Calculated properties

PET-MAD-S 1.6+D3(BJ) (machine-learned potential) predicts that GeKMg3P4Rb (No. 3) (+2.4% uniaxial strain along [001]) (remark: without LO-TO splitting) has a highest Γ-point phonon frequency of 388 cm⁻¹.

DFT (r2SCAN) predicts that CuPt-ordered InAlP2 (R3m) (-3% biaxial strain in the (0001) plane) (remark: without LO-TO splitting) has a highest Γ-point phonon frequency of 435 cm⁻¹.

MEAM (force field) gives CoMnNi10 (No. 12) (remark: without LO-TO splitting) a highest Γ-point phonon frequency of 320 cm⁻¹.

DFT (r2SCAN) gives PbSn2Ta9 (No. 12) (-3.6% biaxial strain in the (100) plane, other dimensions held) (remark: without LO-TO splitting) a highest Γ-point phonon frequency of 243 cm⁻¹.

DFT (PBEsol) predicts that Ca2MgO3 (No. 164) (remark: without LO-TO splitting) has a highest Γ-point phonon frequency of 555 cm⁻¹.

DFT (PBEsol) predicts that Nb5Ta2 (No. 139) (remark: without LO-TO splitting) has a highest Γ-point phonon frequency of 219 cm⁻¹.

hybrid DFT (HSE06) gives Hf5Ni (No. 123) (on the lattice of Hf5Pd) (remark: without LO-TO splitting) a highest Γ-point phonon frequency of 130 cm⁻¹.

r²SCAN+D4 gives BiCa2Rb2Sb (No. 99) (remark: without LO-TO splitting) a highest Γ-point phonon frequency of 196 cm⁻¹.

DFT (r2SCAN) predicts that RbC (P-62m) (remark: without LO-TO splitting) has a highest Γ-point phonon frequency of 1884 cm⁻¹.

DFT (PBEsol) gives Mg2Pb3S3Se2 (No. 166) (remark: without LO-TO splitting) a highest Γ-point phonon frequency of 293 cm⁻¹.

DFT (PBEsol) predicts that AsGa3InNP2 (No. 25) (+3% biaxial strain in the (001) plane) (remark: without LO-TO splitting) has a highest Γ-point phonon frequency of 537 cm⁻¹.

SevenNet-l3i5 (machine-learned potential) predicts that Hf2Pt2ZnHg (C2/m) (+1.6% biaxial strain in the (001) plane, other dimensions held) (remark: without LO-TO splitting) has a highest Γ-point phonon frequency of 201 cm⁻¹.

DFT (r2SCAN) predicts that CuH2K (No. 12) (+1% uniaxial strain along [001]) (remark: without LO-TO splitting) has a highest Γ-point phonon frequency of 1387 cm⁻¹.

DFT (r2SCAN) gives AsCuSe (No. 164) (remark: without LO-TO splitting) a highest Γ-point phonon frequency of 261 cm⁻¹.

DFT (PBEsol) gives plattnerite (O2Pb) (+1.5% biaxial strain in the (110) plane, other dimensions held) (remark: without LO-TO splitting) a highest Γ-point phonon frequency of 584 cm⁻¹. Experimentally, unstrained O2Pb (P42/mnm) has a highest zone-centre phonon of 653 cm⁻¹ (Raman).

DFT (r2SCAN) gives La2MgO6Sn (No. 148) (+0.8% uniaxial strain along [0001]) (remark: without LO-TO splitting) a highest Γ-point phonon frequency of 679 cm⁻¹. Experimentally, unstrained La2MgO6Sn (P21/c) has a highest zone-centre phonon of 668.6 cm⁻¹ (powder, Raman).